Within DFT (PBE), B2 MnPd [Pm-3m] (remark: not the ground state) is found to have a cell volume per atom of 15.2 Å³/atom. In the lab, it shows a volume of 15.63 Å³/atom (diffraction).

Within r²SCAN+rVV10, Cd2Zn2S3Se [P3m1] ((0001)-plane biaxial strain: +1%) is found to have a cell volume per atom of 23.1 Å³/atom.

Within MACE-MPA-0 (machine-learned potential), akimotoite (MgSiO3) is found to have a cell volume per atom of 9.0 Å³/atom. Measurements on it find a volume of 8.75 Å³/atom (diffraction).

Within r²SCAN+SOC, LaIn2N3 [P-3m1] (P3m1 order with 17% unlike pairs) is found to have a cell volume per atom of 14.5 Å³/atom.

SrBaRu2O6 [Fm-3m] ((001)-plane biaxial strain: -4.5%) was studied in DFT (PBE), where its cell volume per atom equals 12.4 Å³/atom.

Within EAM (force field), CoNi3Al4 [P4/mmm] ((001)-plane biaxial strain: +1.5%) is found to have a cell volume per atom of 13.3 Å³/atom.

Within r2SCAN meta-GGA, Pb6SeTe5 [P-3m1] (uniaxial strain ∥ [11-20]: +1%) is found to have a cell volume per atom of 34.1 Å³/atom.

Ag2InAlSe4 [Aem2] was studied in DFT (PBEsol), where its cell volume per atom equals 25.8 Å³/atom.